Formula, Space group, System, measured, Theory, Remark, Result
KNbO3, P4mm, -, -, GW (G0W0 from PBE), -, computed band gap E_g 2.69 eV
Fe2Ni, Cmme, -, "Fe2Ni (alloy, Fm-3m): bulk modulus = 101.6 GPa (298 K, adiabatic)", MACE-MPA-0 (machine-learned potential), -, bulk modulus B_0 194 GPa
HfMoSi4, F222, -, -, MACE-MPA-0 (machine-learned potential), -, lowest optical-branch frequency at the BZ center (negative for an imaginary mode) 123.9 cm^-1
Ta3VN4O4, Cm, -, -, r²SCAN, -, lattice constant a 12.85 Å; unit cell dimension b 3.856 Å; lattice constant c 6.591 Å; ρ 7.601 g/cm^3; mean NN distance 1.892 Å; β (conventional cell) 107.2 °
FeMo2, P-3m1, "P-3m1 ordering, 67% unlike pairs", -, EAM (force field), -, C44 93.44 GPa; polycrystalline Poisson's ratio ν (Hill average) 0.287; aggregate compressional wave velocity V_P 5.920 km s⁻¹; polycrystalline transverse sound velocity 3.236 km s⁻¹; Debye temperature from elastic constants 441.8 K
hcp Ni, -, (11-20)-plane biaxial strain: -1.6%, "unstrained Ni (phase not stated): band gap = 0 eV (a metal, no gap)", GGA-PBEsol, -, computed band gap E_g 0.00 eV
Co3NiSi8, R-3m, under uniaxial strain of +0.5% in the [11-20] direction, -, GGA-PBE, -, "near-Fermi-level density of states (DOS, window half-width ≈ 0.4 eV) 0.279 states/eV per atom; strain-induced change in total energy 0.182 meV/atom; stress along the uniaxial loading direction (positive for tension) 0.963 GPa"
Ge2Pb2Sn, R3m, -, -, PET-OMAD-S (machine-learned potential), without LO-TO splitting, highest optical phonon frequency at Γ 233 cm^-1
N5Nb2Ti2V, R3m, (0001)-plane biaxial strain: +0.5%, -, GGA-PBEsol, -, "near-Fermi-level density of states (DOS, window half-width ≈ 0.2 eV) 0.468 states/eV per atom"
GeO4Ti, Cmmm, (001)-plane biaxial strain: -0.8%, -, GGA-PBE, -, lowest optical-branch frequency at the BZ center (negative for an imaginary mode) 80.88 cm^-1
CuH2KO2, C2, pressurized to 5 GPa, -, r²SCAN, -, CBM effective mass 0.76 m_0
cubic BiLi3, -, -, -, SCAN, doubtful: the result may have an error that comes from the set-up or the analysis, bulk modulus B_0 33 GPa
Ga2SSe, -, "two-dimensional (2D) nanosheet, biaxially strained in plane by +4.5%", -, GGA-PBE, -, computed E_g (direct) 1.327 eV
cubic Br3CsPb, Pm-3m, under uniaxial strain of -1% in the [110] direction, -, CHGNet 0.3.0 (machine-learned potential), -, strain-induced change in total energy 0.082 meV/atom; stress along the uniaxial loading direction (positive for tension) -0.056 GPa
SnC, P63mc, -, -, GGA-PBEsol, -, volume 15.9 Å³/atom
NbO6Sr2Zr, P4/mmm, pressurized to 4.5 GPa, -, SevenNet-l3i5 (machine-learned potential), -, volume 13.8 Å³/atom
Si8V3Zr, C222, -, -, GGA-PBE, doubtful: it includes the strain energy of another functional's geometry, E_f -0.42 eV/atom
FeSe, P4/nmm, -, "volume = 19.65 Å³/atom (293 K, diffraction)", LDA, doubtful, volume 17.4 Å³/atom
CdS2Zn, P6_3mc, (10-10)-plane biaxial strain: +2%, -, GGA-PBEsol, -, volume 22.4 Å³/atom
CuIn2, I4/mcm, pressurized to 20 GPa, -, LDA, doubtful: it includes the strain energy of another functional's geometry, relative enthalpy ΔH vs. the Fm-3m polymorph -103.2 meV/atom
SrPbNd4O8, Amm2, +3% biaxial strain in the (010) plane, -, HSE, -, magnetic moment 0.86 Bohr magnetons per atom
NaAg2, Fd-3m, at 2.5 GPa, "NaAg2 (Fd-3m) at ambient pressure: Debye temperature = 233 K (polycrystal, calorimetric, low-temperature heat capacity)", GGA-PBEsol, -, polycrystalline Poisson's ratio ν (Hill average) 0.304; aggregate compressional wave velocity V_P 4.097 km s⁻¹; polycrystalline transverse sound velocity 2.174 km s⁻¹; Debye temperature from elastic constants 269.4 K
WPt, Pmma, -3% biaxial strain in the (100) plane, -, r²SCAN, -, lattice constant a 4.570 Å; unit cell dimension b 2.659 Å; lattice constant c 4.825 Å; ρ 21.46 g/cm^3; mean NN distance 2.659 Å; shortest center-to-vertex distance in the Pt coordination polyhedron 2.659 Å
SeTeZn2, P3m1, "+1.5% biaxial strain parallel to (11-20), zero out-of-plane strain", "unstrained ZnSe0.5Te0.5 (alloy, F-43m): band gap = 2.12 eV", GLLB-SC, -, computed band gap E_g 0.79 eV
Al2CoRu, Fm-3m, -, -, PET-MAD-S 1.6 (machine-learned potential), -, volume 12.3 Å³/atom
CoRh, R-3m, (0001)-plane biaxial strain: -1.5%, -, GGA-PBE, -, "near-Fermi-level density of states (DOS, window half-width ≈ 0.2 eV) 1.465 states/eV per atom; Fermi velocity averaged over the Fermi surface 3.519 10⁵ m/s; electron spin polarization in an energy window around E_F -27.43 %; max. atomic spin moment m_s 1.834 μB; strain-induced change in total energy 9.437 meV/atom; mean in-plane normal stress in the tension-positive convention -8.019 GPa"
LiNaOS, P3m1, pressurized to 20 GPa, -, PBEsol+D3(BJ), -, volume 11.6 Å³/atom
ZrVMn, Imma, +0.75% uniaxial strain along [010], -, GGA-PBE, -, "near-Fermi-level density of states (DOS, window half-width ≈ 0.2 eV) 0.853 states/eV per atom; strain-induced change in total energy 0.368 meV/atom; stress along the uniaxial loading direction (positive for tension) 1.084 GPa"
Mg2O3Zn, P-3m1, "under uniaxial strain of +2% in the [0001] direction, other dimensions fixed", -, LDA, -, lowest optical-branch frequency at the BZ center (negative for an imaginary mode) 145.7 cm^-1
C2GeSi3, Pm, -, -, r2SCAN+rVV10, doubtful: it includes the strain energy of another functional's geometry, E_f 0.17 eV/atom
IrCu2NiAl4, Pmm2, on the lattice of IrPt2NiAl4, -, LDA, -, computed band gap E_g 0.00 eV
rhombohedral BaTiO3, R3m, -0.8% uniaxial strain along [0001], -, GGA-PBEsol, -, mean transverse strain ε_trans 0.100 %